TiFeO3 (R3c): theory against experiment

Lattice constant c. Calculations give 13.79 Å with PBEsol, 13.69 Å with r2SCAN and 13.81 Å with PBE. In the lab it is 13.747 Å (LiNbO3-type, hexagonal setting, synchrotron powder XRD) and 13.76 Å (LiNbO3-type, powder, hexagonal setting, diffraction refinement).

Density. Calculations give 4.892 g/cm³ with r2SCAN, 4.93 g/cm³ with r²SCAN+rVV10, 4.812 g/cm³ with PBE, 4.985 g/cm³ with PBEsol and 4.84 g/cm³ with HSE06. In the lab it is 4.9 g/cm³ (wangdaodeite (LiNbO3 type)).

Lattice constant a. Calculations give 5.105 Å with r2SCAN, 5.115 Å with PBE and 5.037 Å with PBEsol. Measurements give 5.123 Å (powder diffraction) and 5.124 Å (LiNbO3-type, natural grains in shocked meteorite, electron diffraction).